DFT results

hexagonal Cd3InPAs2 (P-6m2) / DFT (PBE) / formation energy: 0.0 eV/atom
monoclinic TiHf2TaO8 (P2) / SCAN (remark: doubtful: it includes the strain energy of another functional's geometry) / formation energy: -3.5 eV/atom
tetragonal lanthanum niobate (LaNbO4) (P-4m2) / r2SCAN meta-GGA / formation energy: -3.1 eV/atom
rocksalt lead telluride / PET-OMAD-S (machine-learned potential) / formation energy: -0.4 eV/atom [experiment: formation enthalpy = -70.6 kJ/mol, or -0.366 eV per atom (at 298 K)]
orthorhombic GeSiO4 (C2221) / DFT (PBEsol) (remark: doubtful: it includes the strain energy of another functional's geometry) / formation energy: -2.2 eV/atom
Rh2O3(II)-type indium oxide / r2SCAN meta-GGA (remark: doubtful: it includes the strain energy of another functional's geometry) / formation energy: -1.8 eV/atom [experiment: In2O3 (Ia-3): formation enthalpy = -925.8 kJ/mol (298 K, Kubaschewski thermochemical tables)]
hexagonal Pb2Ti2P3Cl3 (P-6m2) / DFT (PBE) / formation energy: -0.6 eV/atom
ilmenite cadmium titanate / DFT (PBEsol) / formation energy: -2.4 eV/atom [experiment: formation enthalpy = -1231 kJ/mol (298 K, Barin's thermochemical tables)]
orthorhombic Hf2Sn3O10 (Cmmm) / DFT (PBEsol) (remark: doubtful: it includes the strain energy of another functional's geometry) / formation energy: -2.4 eV/atom
orthorhombic AgInAsCl (I212121) / optB88-vdW / formation energy: -0.3 eV/atom
trigonal PtCu2 (P-3m1) / LAK (remark: doubtful: it includes the strain energy of another functional's geometry) / formation energy: -0.1 eV/atom
tetragonal GaAlP2 (P-4m2) / r2SCAN meta-GGA / formation energy: -0.6 eV/atom
monoclinic HgZn3S3Te (Cm) / DFT (PBEsol) / formation energy: -0.5 eV/atom
theta-Al2Cu (I4/mcm) / SCAN (remark: doubtful: it includes the strain energy of another functional's geometry) / formation energy: -0.3 eV/atom [experiment: formation enthalpy = -40.2 kJ/mol (θ)]
trigonal SnPtS4 (P3m1) / PET-OMat-S+D3(BJ) (machine-learned potential) / formation energy: -0.5 eV/atom
cubic Na3CuI4 (P-43m) / DFT (PBE) / formation energy: -1.0 eV/atom